Calculated properties

formula	symmetry	system	measured	functional	remark	result
B2Mn	P6/mmm	+2.4% uniaxial strain along [0001]	unstrained B2Mn (P6/mmm): ordered moment 2.6 μB (powder, for Mn, neutron diffraction)	GGA-PBEsol	-	density of electronic states g(E) within roughly 0.4 eV on either side of the Fermi level 0.273 states/eV per atom; maximum site-projected spin moment 2.227 μB; E_MCA (positive: easy axis, negative: easy plane) -0.022 meV per atom; MAE per unit volume (positive for easy-axis anisotropy) -0.470 MJ/m³; atomic orbital magnetic moment (most magnetic element) 0.006 μB; E_strain 3.841 meV per atom
ordered In2Se0.5S0.5	R-3m	-	-	GGA-PBEsol	-	density of electronic states g(E) within roughly 0.4 eV on either side of the Fermi level 0.354 states/eV per atom
BaKMo6Se6	P-6	on the lattice of KBaMo6Te6	-	optB88-vdW	-	density of electronic states g(E) within roughly 0.4 eV on either side of the Fermi level 0.369 states/eV per atom
AgAuPd2Pt7	Cm	+1% biaxial strain in the (010) plane	-	WC	-	density of electronic states g(E) within roughly 0.4 eV on either side of the Fermi level 1.312 states/eV per atom
Pt3Se6Te2V	P3m1	+1% uniaxial strain along [11-20]	-	SCAN+rVV10	doubtful: the cells may differ in a second way, such as a distortion that only some of them made, so their differences needn't come from the stated change	density of electronic states g(E) within roughly 0.4 eV on either side of the Fermi level 0.320 states/eV per atom
ordered PtSe1.75Te0.25	P3m1	-	-	HSEsol	-	density of electronic states g(E) within roughly 0.4 eV on either side of the Fermi level 0.204 states/eV per atom
CoFeSi	Pnma	at 7.5 GPa	-	HSE	doubtful: the cells may be in different spin or electronic states, so their differences needn't come from the stated change	density of electronic states g(E) within roughly 0.4 eV on either side of the Fermi level 0.310 states/eV per atom; spin polarization P close to the Fermi level -25.79 %; maximum site-projected spin moment 2.592 μB
AuCu2GeTe4	Fmm2	-	-	r²SCAN	-	density of electronic states g(E) within roughly 0.4 eV on either side of the Fermi level 0.424 states/eV per atom